Calculations on PdPtSi₄ [P4/mmm, #123] (pressure: 15 GPa) with r2SCAN yield a theoretical band gap of 0.00 eV. Calculations on MnMo₂Ti [F4̄3m, #216] with HSE06 yield a density of states within about 0.2 eV of the Fermi level of 0.763 states/eV per atom, a mean Fermi velocity of 4.408 10⁵ m/s, a shear modulus (Hill average) of 81.05 GPa, a Young's modulus (Hill average) of 218.3 GPa, an elastic constant C11 of 430.9 GPa and an elastic constant C12 of 140.4 GPa. With optB88-vdW, we obtain for SnSi₃C₂Ge₂ [Pmm2, #25] (remark: doubtful: it includes the strain energy of another functional's geometry) an energy of formation of 0.40 eV per atom. With HSEsol, we obtain for V₂AlYO₈ [I4̄, #82] a theoretical band gap of 3.51 eV. In the lab, CaWO4 (I41/a) shows an electronic permittivity of 3.75 (scheelite, along c), a refractive index of 1.92 (scheelite, at 589 nm, mean index) and a size of the birefringence of 0.017 (scheelite, single crystal, natural gem mineral). With r2SCAN, we obtain for CaWO4 [I41/a] a lowest optical phonon at the zone centre (negative if imaginary) of 84.79 cm⁻¹, a mean electronic relative permittivity of 3.605, a long-wavelength refractive index (mean over directions) of 1.899 and a birefringence (extraordinary less ordinary index) of 0.012. When NiGe (Pnma) is measured, the resistivity is 13.5 μΩ cm (film, 73 nm, 295 K). With PBEsol, we obtain for orthorhombic NiGe (under uniaxial strain of -3% in the [010] direction) a resistivity at 300 K of 11.2 μΩ cm. With r²SCAN+SOC, we obtain for Lu₆TeS₁₂ [R3̄, #148] a density of states within about 0.4 eV of the Fermi level of 0.337 states/eV per atom. With PBEsol, we obtain for Al₅P₃As₂ [C2, #5] a volume of 21.4 Å³ per atom. With LDA, we obtain for InZnZr₂ [Cmmm, #65] a density of states within about 0.2 eV of the Fermi level of 0.705 states/eV per atom and a mean Fermi velocity of 3.660 10⁵ m/s. With HISS, we obtain for Zn₃AuNi₂ [P4/mmm, #123] (in the Ni₂AuCu₃ lattice) a theoretical band gap of 0.00 eV. Calculations on PdFe₂NbTi₂ [I4/mmm, #139] with GAM yield a volume of 14.2 Å³ per atom. When unstrained ZnCN2 (I-42d) is measured, the band gap is 4.32 eV (indirect gap). Calculations on ZnCN₂ [I4̄2d, #122] (under uniaxial strain of -0.5% in the [110] direction) with DD-r²SCANH yield a theoretical band gap of 6.09 eV.